Computed values

Crystal, Space group, Method, Pressure shift rate of the highest-frequency vibrational mode [cm-1/GPa], Grüneisen constant of the highest-frequency vibration, Minimum Grüneisen coefficient of vibrational modes with wavenumbers of at least 50 cm-1, B [GPa], expt.
monoclinic Y2O3, "C2/m, no. 12", r²SCAN, 4.7, 1.17, -1.9, 152, "bulk modulus = 159 GPa (powder, pressure-volume equation of state)"
rocksalt LaSb, -, r2SCAN+rVV10, 4.4, 2.10, 2.1, 57, bulk modulus = 71.5 GPa